compound & symmetry & case & observed & method & remark & result \\
\hline
Pd2Al & Pnma, #62 & - & - & vdW-DF2 & - & volume 16.1 Å³ per atom \\
GaNb4S8 & F-43m, #216 & - & - & r2SCAN+D4 & - & spin moment of Nb 0.00 μB \\
orthorhombic aluminium tungstate & - & - & - & DFT-PBE & the highest of several in any direction & LO phonon at Γ 1018 cm⁻¹ \\
rutile NiF2 & P42/mnm & - & formation enthalpy -651 kJ/mol (298 K, thermochemical tables) & vdW-DF2 & - & formation energy -2.07 eV per atom \\
CuB2O4 & I-42d & - & - & B3LYP & - & net magnetic moment 0.10 μB per atom \\
lanthanum hexaboride & Pm-3m, #221 & - & formation enthalpy -400.4 kJ/mol (298 K, solution calorimetry in Pt) & DFT-PBEsol & - & formation energy -0.56 eV per atom \\
B2 cobalt monoaluminide & - & - & formation enthalpy -108 kJ/mol (give or take 0.03, by calorimetry, though another measurement gave -0.694 eV) & r2SCAN-L & - & formation energy -0.58 eV per atom \\
stolzite (lead(II) tungstate) & - & using the r²SCAN-relaxed structure & optical gap 4.3 eV (exciton peak from polarized reflectivity) & G₀W₀@r2SCAN & - & calculated least direct gap 5.18 eV \\
α-caesium chloride & Pm-3m, #221 & - & refractive index 1.6347 (at 670.78 nm) & PBE0 & of the electrons alone, at long wavelengths & refractive index 1.62; birefringence 0.000 \\
Ce15B8N25 & R-3c, #167 & - & - & B3LYP & - & net magnetic moment 0.19 μB per atom \\
Ba4Ru3O10 & Cmce, #64 & - & - & revPBE+D3 & - & formation energy -1.89 eV per atom \\
B4C & Cm & - & - & optB88-vdW & - & lattice constant a 8.775 Å; lattice constant b 5.610 Å; lattice constant c 5.059 Å; cell angle β 118.83 degrees \\
gamma-Ni31Si12 & - & - & a = 6.671, c = 12.288 Å (hexagonal, X-ray diffraction) & DFT-HSE06 & - & lattice constant a 6.573 Å; lattice constant c 12.208 Å \\
polydymite (trinickel tetrasulfide) & - & - & - & PBE+D3 & D3 may have made this false & spin moment of Ni 0.00 μB \\
kotoite-type trimagnesium diborate & - & - & static permittivity 7.2 (powder, microwave dielectric measurement) & PBE+D3 & - & static dielectric constant 7.5 \\
full-Heusler Ni2NbGa & - & - & a = 5.958 Å (Cu2MnAl type) & HSE06+D3 & - & lattice constant a 5.844 Å \\